First-principles data

## triclinic Sn3Pb5O12 (space group No. 1)
r²SCAN results
atomic volume: 14.9 Å³ per atom

## trigonal H2AsPZrO6 (space group No. 143)
HSE06+D3 results
atomic volume: 13.2 Å³ per atom

## Ga3AlP2Sb2 (space group R3m)
PET-OMAD-S (machine-learned potential) results
atomic volume: 24.3 Å³ per atom

## monoclinic BaLaCl5 (space group No. 15)
r²SCAN results
atomic volume: 27.7 Å³ per atom

## tetragonal CrPt5 (space group No. 123)
r²SCAN results
atomic volume: 15.0 Å³ per atom

## orthorhombic BeHg2Se2Te (space group No. 44)
HSE06 results
atomic volume: 26.5 Å³ per atom

## tetragonal CdNbIr2 (space group No. 123)
PBEsol results
atomic volume: 16.1 Å³ per atom

## monoclinic BaPbHf2O6 (space group No. 8)
r²SCAN results
atomic volume: 15.8 Å³ per atom

## orthorhombic Ga2AlPN2 (space group No. 44)
PBEsol results
atomic volume: 13.8 Å³ per atom

## MgCdHg2Se4 (space group I-42m), -0.8% uniaxial strain along [100]
HSE06 results
atomic volume: 28.5 Å³ per atom

## rhombohedral Sn4SSeTe2 (space group No. 166), at 1.5 GPa
r²SCAN results
atomic volume: 28.1 Å³ per atom

## trigonal Mg2LaAs2 (space group No. 164)
HSE06 results
atomic volume: 24.0 Å³ per atom

## Ti2S (space group P63/mmc)
LDA results
atomic volume: 15.1 Å³ per atom
experiment: Ti2S (Pnnm): volume = 14.72 Å³/atom (diffraction)

## tetragonal Pd3Au (space group No. 139), at 2 GPa
HISS results
remark: doubtful: it relaxed to a cell whose proportions differ from the given one's by over 8%
atomic volume: 15.4 Å³ per atom

## CsSbCl6 (space group R-3), +1.2% biaxial strain in the (0001) plane
PET-OMat-S (machine-learned potential) results
atomic volume: 35.4 Å³ per atom

## hexagonal ScHAt2 (space group No. 194)
HSE06+D3 results
atomic volume: 25.8 Å³ per atom